Simulation summary

[r²SCAN+SOC] Ca₂AuSi (Fm3̄m, cubic): electronic DOS in a window of about ±0.2 eV centered on the Fermi energy = 0.464 states/eV per atom, average band velocity magnitude at E_F = 6.197 10⁵ m/s
[WC] D03 Fe3Ga (Fm-3m), at 4 GPa: electronic DOS in a window of about ±0.2 eV centered on the Fermi energy = 0.927 states/eV per atom, average band velocity magnitude at E_F = 2.468 10⁵ m/s, near-E_F spin polarization = -44.17 %, largest atomic spin magnetic moment = 2.422 μB; vs experiment: Fe3Ga (Fm-3m) at ambient pressure: ordered moment 1.7 μB (for Fe)
[DFT-LDA] LaTi₂GaC (P4/mmm, tetragonal): electronic DOS in a window of about ±0.2 eV centered on the Fermi energy = 0.991 states/eV per atom, near-E_F spin polarization = 3.66 %, largest atomic spin magnetic moment = 0.099 μB
[HSE06 hybrid DFT] TlAlO₂ (P6₃/mmc, hexagonal): electronic DOS in a window of about ±0.2 eV centered on the Fermi energy = 0.078 states/eV per atom
[r2SCAN meta-GGA] LaCuSi₂ (R3̄m, rhombohedral): electronic DOS in a window of about ±0.2 eV centered on the Fermi energy = 0.284 states/eV per atom, average band velocity magnitude at E_F = 5.275 10⁵ m/s, unscreened plasma energy averaged over polarisation directions = 3.814 eV, ħω_p,ab = 4.194 eV, bare c-axis plasma frequency ω_p,c = 2.909 eV, (ρλ)_avg over directions = 22.27 10⁻¹⁶ Ω m²
[AM05] CaAuZn₂Sn (I4mm, tetragonal): electronic DOS in a window of about ±0.2 eV centered on the Fermi energy = 0.426 states/eV per atom
[AM05] Co₅IrNi₃ (P31m, trigonal): electronic DOS in a window of about ±0.2 eV centered on the Fermi energy = 1.237 states/eV per atom, near-E_F spin polarization = -36.39 %, largest atomic spin magnetic moment = 1.675 μB
[r²SCAN+rVV10] CaNi₂Ga (P6₃/mmc, hexagonal): electronic DOS in a window of about ±0.2 eV centered on the Fermi energy = 0.568 states/eV per atom
[MS2] CaCu₂As₂ (P3̄m1, trigonal): electronic DOS in a window of about ±0.2 eV centered on the Fermi energy = 0.539 states/eV per atom
[DFT (PBEsol)] Mo₂RuNi (Cmmm, orthorhombic): electronic DOS in a window of about ±0.2 eV centered on the Fermi energy = 0.778 states/eV per atom, average band velocity magnitude at E_F = 4.270 10⁵ m/s, Hill-averaged shear modulus G_H = 118.9 GPa, Young's modulus (Voigt–Reuss–Hill average) = 312.9 GPa, unscreened plasma energy averaged over polarisation directions = 6.357 eV, (ρλ)_avg over directions = 7.256 10⁻¹⁶ Ω m²
[DFT (PBEsol)] Hf2C (P-31m), on the lattice of Ta2C: electronic DOS in a window of about ±0.2 eV centered on the Fermi energy = 0.870 states/eV per atom
[WC] hexagonal close-packed Ti, [112̄0], [11̄00] shear strain component = +3%: electronic DOS in a window of about ±0.2 eV centered on the Fermi energy = 1.194 states/eV per atom, average band velocity magnitude at E_F = 2.612 10⁵ m/s
[r²SCAN+rVV10] PbCd₂SeTe₂ (P3m1, trigonal): electronic DOS in a window of about ±0.2 eV centered on the Fermi energy = 0.070 states/eV per atom
[rev-vdW-DF2] Ba₂ScO₃ (Immm, orthorhombic), [001] axis strained uniaxially by +1.5%: electronic DOS in a window of about ±0.2 eV centered on the Fermi energy = 0.129 states/eV per atom, E_strained − E_unstrained = 1.689 meV atom⁻¹, σ_uniaxial (tensile > 0) = 1.846 GPa
[optB86b-vdW] LuAu₄In (Cmmm, orthorhombic): electronic DOS in a window of about ±0.2 eV centered on the Fermi energy = 0.332 states/eV per atom
[DFT (PBEsol)] Ti₃Ga₅ (Pmmm, orthorhombic): electronic DOS in a window of about ±0.2 eV centered on the Fermi energy = 0.515 states/eV per atom, Hill-averaged shear modulus G_H = 74.46 GPa, Young's modulus (Voigt–Reuss–Hill average) = 184.7 GPa, Voigt-Reuss-Hill Poisson ratio ν_VRH = 0.240, v_L (polycrystal) = 5.686 km s⁻¹, transverse elastic wave velocity in the polycrystal = 3.325 km s⁻¹
[optB88-vdW] BaSrAgGe (R3m): electronic DOS in a window of about ±0.2 eV centered on the Fermi energy = 0.920 states/eV per atom, average band velocity magnitude at E_F = 2.307 10⁵ m/s
[HSE06 hybrid DFT] BaInGa₂Ge (Imm2, orthorhombic): electronic DOS in a window of about ±0.2 eV centered on the Fermi energy = 0.263 states/eV per atom
[DFT (PBEsol)] Ga4AlN2As3 (R3m), +1% biaxial strain in the (0001) plane: electronic DOS in a window of about ±0.2 eV centered on the Fermi energy = 0.114 states/eV per atom, E_strained − E_unstrained = 1.864 meV atom⁻¹, mean in-plane stress (negative in compression) = 1.640 GPa
[HSE06+D3(BJ)] PtNiSe₄ (P2/m, monoclinic): electronic DOS in a window of about ±0.2 eV centered on the Fermi energy = 0.279 states/eV per atom
[rVV10] Ti₃S₄Se₂ (P3m1, trigonal): electronic DOS in a window of about ±0.2 eV centered on the Fermi energy = 0.252 states/eV per atom
[r²SCAN+rVV10] Cu2Sb-type MnAlGe, under 10 GPa pressure: electronic DOS in a window of about ±0.2 eV centered on the Fermi energy = 0.287 states/eV per atom, near-E_F spin polarization = 34.21 %, largest atomic spin magnetic moment = 2.347 μB; vs experiment: MnAlGe (Cu2Sb type, P4/nmm) at ambient pressure: ordered moment 1.7 μB (for Mn, M(I) site)
[HSE06 hybrid DFT] NiAuIn (Imma, orthorhombic): electronic DOS in a window of about ±0.2 eV centered on the Fermi energy = 0.332 states/eV per atom
[HSE06 hybrid DFT] In₂HfN₃ (P3̄m1, trigonal): electronic DOS in a window of about ±0.2 eV centered on the Fermi energy = 0.210 states/eV per atom, Hill-averaged shear modulus G_H = 98.75 GPa, Young's modulus (Voigt–Reuss–Hill average) = 247.3 GPa, C11 = 331.8 GPa, C12 = 105.8 GPa, C13 = 73.79 GPa